DFT results

With r²SCAN, we obtain for Ag4CdFe2SnO8 in P1 a D_calc of 6.90 g/cm^3, a signed distance to the hull of all other phases (positive above) of 14 meV/atom and an E_coh of 4.08 eV/atom.
Calculations on tetragonal Li2Mg9Ni4HfO16 in I4/mmm with r²SCAN yield a formation energy from the elements of -2.51 eV/atom.
Calculations on orthorhombic Ni3InP5 in Pmn2_1 with r²SCAN+rVV10 yield a D_calc of 5.57 g/cm^3, a signed distance to the hull of all other phases (positive above) of 78 meV/atom, an E_coh of 4.27 eV/atom and a DOS at the Fermi level of 0.24 per eV per atom.
Calculations on orthorhombic MnRhZrO5 in Pbam with r²SCAN+U yield a calculated band gap Eg of 0.00 eV.
With r²SCAN+rVV10, we obtain for Ga2Sn2O5 in Ccc2 a formation energy from the elements of -1.73 eV/atom.
Calculations on LiAl(SO3)2·10H2O in P1 with r²SCAN+rVV10 yield a shear modulus of 17 GPa and a Young's modulus of 43 GPa.
Calculations on trigonal SrY3HfN5 in P3m1 with r²SCAN yield a formation energy from the elements of -1.71 eV/atom.
Calculations on Nb4Si in P4/nmm with r²SCAN yield a D_calc of 7.78 g/cm^3, a signed distance to the hull of all other phases (positive above) of 141 meV/atom, an E_coh of 6.33 eV/atom and a DOS at the Fermi level of 0.73 per eV per atom. Experiment gives Nb4Si (hexagonal) a density of 8.01 g/cm³ (theoretical density).
With HSE06, we obtain for orthorhombic NaLaTc2O6 in Pmn2_1 a calculated Eg^dir of 2.63 eV, a D_calc of 6.37 g/cm^3 and a signed distance to the hull of all other phases (positive above) of -22 meV/atom.
With r²SCAN+rVV10, we obtain for hexagonal NbMoMn3P5 in P6_3mc a formation energy from the elements of -0.70 eV/atom.
With r²SCAN, we obtain for monoclinic CoSnGe in Pc a D_calc of 7.69 g/cm^3, a signed distance to the hull of all other phases (positive above) of 99 meV/atom, an E_coh of 3.93 eV/atom and a DOS at the Fermi level of 0.32 per eV per atom.
Calculations on triclinic PdGaF7 in P-1 with r²SCAN+rVV10 yield a net magnetic moment μ of 0.00 Bohr magnetons per atom.
With r²SCAN+rVV10, we obtain for orthorhombic Mn5PtAs2 in Amm2 (remark: the magnetic order is undecided) a largest local moment of 3.96 μ_B, a volume magnetization μ0M of 0.00 T, a Fermi-level spin polarization magnitude of 0.00 % and an energy gain of the FM state over the most stable alternative spin configuration of -146 meV per magnetic atom.
Calculations on tetragonal NaSrNbVO6 (102) in I4_122 with r²SCAN yield a specific surface energy of 1.26 J/m^2.
With r²SCAN, we obtain for orthorhombic Sr3RuO5 in Pnma a D_calc of 5.25 g/cm^3, a signed distance to the hull of all other phases (positive above) of 120 meV/atom and an E_coh of 5.25 eV/atom.
With r²SCAN+U, we obtain for orthorhombic VO2 in Pca2_1 a bulk elastic modulus of 233 GPa. In the lab, VO2 (monoclinic M1, P21/c) shows a bulk modulus of 194 GPa (single crystal, 300 K, single-crystal XRD equation of state).
Calculations on tetragonal Nb8C in I4/mmm with r²SCAN yield a D_calc of 8.17 g/cm^3, a signed distance to the hull of all other phases (positive above) of 97 meV/atom, an E_coh of 6.66 eV/atom and a DOS at the Fermi level of 0.96 per eV per atom.
With r²SCAN+U, we obtain for triclinic Cu3Mo2O9 in P-1 a shear modulus of 26 GPa and a Young's modulus of 65 GPa.
With r²SCAN, we obtain for hexagonal Zr3O in P6_3/mcm a calculated band gap Eg of 0.00 eV.
With r²SCAN+rVV10, we obtain for FeTa2Te6 in C2/m a largest local moment of 1.85 μ_B, a volume magnetization μ0M of 0.00 T, a Fermi-level spin polarization magnitude of 0.00 % and an energy gain of the FM state over the most stable alternative spin configuration of -9 meV per magnetic atom.
With PBEsol+DMFT at 600 K with a fixed double counting, we obtain for 1T-VSe2 in P-3m1 a smaller of the magnetic-ion shares of the valence and conduction band edge states in DMFT, taken as 0 when no gap exists or a wide band sets it of 0.00 %.
Calculations on ScTi2C2N in I4/mmm with r²SCAN yield a shear modulus of 185 GPa and a Young's modulus of 442 GPa.
Calculations on monoclinic HfMo3O6 in P2/m with r²SCAN yield an atomic volume of 12.3 Å3/atom.
With r²SCAN+U, we obtain for ZnFeVO4 in Imma a bulk elastic modulus of 186 GPa.